Simulation summary

r2SCAN+D3(BJ) predicts that InAt3 [C2/m] has a lattice parameter a of 7.481 angstrom, a cell parameter along the b axis of 12.96 angstrom, a length of lattice vector c of 7.488 angstrom, a D$_{calc}$ of 7.191 g/cm³, an average nearest-neighbor distance of 3.028 angstrom and a conventional unit cell angle β of 108.7 degrees. r2SCAN+SOC predicts that Nb2TaTiSi2 [Immm] has a density of states within about 0.4 eV of the Fermi energy of 0.512 states/eV per atom. PBEsol gives monoclinic Al$_{2}$Cu$_{2}$SeS$_{3}$ [C2] a computed bandgap of 1.5 eV. BEEF-vdW predicts that cubic Sc$_{4}$NiMg$_{3}$ [Im-3m] (remark: doubtful: the cell and its end members may not have kept one structure) has a mixing enthalpy with respect to Pm-3m MgSc and Pm-3m NiSc of 93.30 meV atom⁻¹. r²SCAN predicts that monoclinic TaLuO$_{4}$ [P2/c] (+1.6% uniaxial strain along [010]) has a strain-induced change in total energy of 0.697 meV atom⁻¹ and a uniaxial tensile stress (negative in compression) of 1.021 GPa. PBEsol predicts that tetragonal CdPd$_{5}$Se [P4/mmm] has a phonon-limited basal-plane resistivity at 300 K of 24.11 μΩ cm, a c-axis ρ$_{e}$-ph at 300 K of 16.98 μΩ cm, a λ$_{ep}$ of 0.224 and a mean free path l$_{e}$ of conduction electrons at 300 K of 15.53 nm. PBEsol+D3(BJ) predicts that cubic Zn$_{3}$BeTe$_{4}$ [P-43m] (+0.75% biaxial strain in the (111) plane) has a lowest Γ-point phonon frequency excluding acoustic modes (imaginary reported as negative) of 53.18 cm^-1, an ε$_{∞}$ (isotropic average) of 8.602, a directionally averaged long-wavelength refractive index of 2.933 and a n$_{e}$ − n$_{o}$ of -0.016. N12 predicts that cubic AgPt$_{7}$ [Fm-3m] has a volume per atom of 15 Å3/atom. PBEsol predicts that monoclinic In$_{2}$TlRbCl$_{4}$ [P2/m] (+2.4% biaxial strain in the (010) plane) has a strain-induced change in total energy of 3.134 meV atom⁻¹ and an average in-plane stress (tensile positive) of 0.635 GPa. PET-OMat-S+D3(BJ) (machine-learned potential) predicts that AuGaTe2 [I-42d] has an enthalpy of formation of -0.2 eV atom⁻¹. PBEsol gives rhombohedral MgEu$_{3}$Se$_{2}$Te$_{2}$ [R3m] a density of states within about 0.2 eV of the Fermi energy of 1.475 states/eV per atom, a spin polarisation near the Fermi level of 96.43 % and a largest single-site spin moment (m$_{max}$) of 6.831 μB. evGW0@PBEsol gives beta-AlAgO$_{2}$ a computed bandgap of 2.4 eV. In the lab, it shows a band gap of 2.83 eV. PET-OMAD-S (machine-learned potential) gives Hf6CNO [P312] (-1.5% uniaxial strain along [1-100]) a lowest Γ-point phonon frequency excluding acoustic modes (imaginary reported as negative) of 94.73 cm^-1. PBEsol predicts that orthorhombic VTaBa$_{2}$N$_{6}$ [Amm2] has an enthalpy of formation of -0.9 eV atom⁻¹. LDA gives tetragonal CsMg4PAs2 [No. 123] (+1% biaxial strain parallel to (100)) a lowest Γ-point phonon frequency excluding acoustic modes (imaginary reported as negative) of 41.22 cm^-1. PET-OMat-S (machine-learned potential) predicts that rhombohedral Mo2Ru4AgAl intermetallic [No. 166] (uniaxial [0001] strain of -1.2%) has a strain-induced change in total energy of 1.829 meV atom⁻¹ and a uniaxial tensile stress (negative in compression) of -3.380 GPa. LDA predicts that trigonal Be$_{5}$CaP$_{4}$ [P-3m1] has a volume per atom of 13 Å3/atom. PBEsol gives tetragonal Al$_{3}$Ni$_{8}$C [P422] an enthalpy of formation of 0.0 eV atom⁻¹. HSE06 gives monoclinic AlIn$_{3}$Sb$_{2}$As$_{2}$ [C2] (at 1.5 GPa) a volume per atom of 29 Å3/atom. PBEsol gives cubic Sn$_{3}$BaTe$_{4}$ [Pm-3m] (remark: doubtful: the gap is so narrow that the bands may be inverted) a m$_{h}$* (harmonic average over directions) of 0.059 m_0. HISS gives ScAg2Zn [Fm-3m] a density of states within about 0.2 eV of the Fermi energy of 0.463 states/eV per atom, an average v$_{F}$ of 6.876 10⁵ m/s, a polycrystalline shear modulus in the Voigt-Reuss-Hill approximation of 26.34 GPa, an E$_{VRH}$ of 72.05 GPa, a second-order elastic constant C$_{11}$ of 105.0 GPa and a second-order elastic constant C$_{12}$ of 83.92 GPa. LMBJ gives monoclinic Ga$_{2}$S$_{2}$Te [Cc] a computed bandgap of 2.7 eV. vdW-DF2 predicts that tetragonal Ir$_{2}$Zr$_{2}$La [I4/mmm] has a density of states within about 0.2 eV of the Fermi energy of 0.838 states/eV per atom. PBEsol predicts that wurtzite MgSe has a lowest Γ-point phonon frequency excluding acoustic modes (imaginary reported as negative) of 54.10 cm^-1. r²SCAN gives orthorhombic HgMgS$_{2}$ [Pmn2$_{1}$] a lowest Γ-point phonon frequency excluding acoustic modes (imaginary reported as negative) of 26.44 cm^-1. MS-B86bl predicts that Ti3FeAl4 [P4/mmm] has an enthalpy of formation of -0.4 eV atom⁻¹. RPA@r2SCAN predicts that orthorhombic Mo$_{2}$ZrC [Cmmm] has an enthalpy of formation of -0.2 eV atom⁻¹. PBEsol on HSE06 bands+SOC gives tetragonal Cd$_{2}$SeTe [P-4m2] a one-third of the trace of the electron mobility tensor at 300 K of 964.6 cm² V⁻¹ s⁻¹, an ab-plane electron mobility μ$_{e}$ at T = 300 K of 954.5 cm² V⁻¹ s⁻¹, an electron mobility along the c axis at 300 K of 984.8 cm² V⁻¹ s⁻¹, an electron mobility parallel to the applied stress at 300 K of 984.8 cm² V⁻¹ s⁻¹, an average μ$_{e}$ perpendicular to the stress direction at T = 300 K of 954.5 cm² V⁻¹ s⁻¹ and a 300 K hole mobility μ$_{p}$, avg. over crystal directions of 80.81 cm² V⁻¹ s⁻¹. r²SCAN gives orthorhombic Ga$_{3}$InPSb$_{3}$ [Pmm2] a D$_{calc}$ of 5.345 g/cm³, an average nearest-neighbor distance of 2.595 angstrom, a lattice parameter a of 4.284 angstrom, a cell parameter along the b axis of 4.286 angstrom, a length of lattice vector c of 12.18 angstrom and an average distance from the Ga site to its 4 nearest neighbors of 2.585 angstrom. r2SCAN+SOC predicts that rhombohedral Al$_{3}$Sc$_{2}$Ge [R-3m] has an enthalpy of formation of -0.5 eV atom⁻¹. r2SCAN+SOC gives monoclinic SnRb$_{2}$F$_{2}$Cl$_{4}$ [C2/m] a m$_{e}$* of 0.73 m_0. optB86b-vdW gives A15 Cr$_{3}$Si a density of states within about 0.2 eV of the Fermi energy of 0.702 states/eV per atom.